First-principles data

| Crystal | Symmetry | System | Theory | Remark | Result | measured |
|---|---|---|---|---|---|---|
| rhombohedral Ba3SrO3 | R3m | - | r²SCAN | - | harmonic mean of the directional hole effective masses 0.794 m₀; highest Γ-point phonon frequency of the simulation cell 342.2 cm-1; mixing energy relative to Ba4O3 and Sr4O3 in the P-43m structure 6.239 meV per atom | - |
| rhombohedral KLi2Sb | R3m | - | PET-OMat-S+D3(BJ) (machine-learned potential) | without LO-TO splitting | top zone-centre optical mode 410 cm-1 | - |
| RbYSeTe | R3m | - | PBEsol | - | elastic-constant Debye temperature TD 214.0 K | - |
| Zr4Ta4Se3S | I4mm | - | HSEsol | - | calculated Eg 0.0 eV | - |
| orthorhombic In2Al2As3P | Amm2 | - | LDA | - | ΔEf -0.4 eV atom⁻¹ | - |
| Pd3Ga2 | I4/mmm | - | r²SCAN | - | D(E) averaged from about 0.2 eV below to about 0.2 eV above EF 0.311 states/eV per atom | - |
| cubic mercury(II) telluride | F-43m | -4.5% (001) biaxial strain, out-of-plane dimension fixed | LDA | - | softest optical mode frequency at q = 0 (negative if unstable) 139.5 cm-1 | - |
| NiCu4 | I4/m | - | PET-OMat-S (machine-learned potential) | - | volume per atom 12 Å³ per atom | - |
| trigonal silver aluminium diselenide (AgAlSe2) | P3m1 | +1.5% uniaxial deformation along [1-100], cell otherwise fixed | HSE06 | - | calculated Eg 1.8 eV | unstrained AgAlSe2 (I-42d): band gap 2.7 eV (powder, diffuse reflectance) |
| monoclinic Hg5ZnS5Te | Cm | - | PBEsol | - | softest optical mode frequency at q = 0 (negative if unstable) -66.78 cm-1 | - |
| Na2ScAsS4 | P2/m | - | r²SCAN | without LO-TO splitting | top zone-centre optical mode 325 cm-1 | - |
| cubic Hf3TaO | Pm-3m | - | HSE06 | - | volume per atom 18 Å³ per atom | - |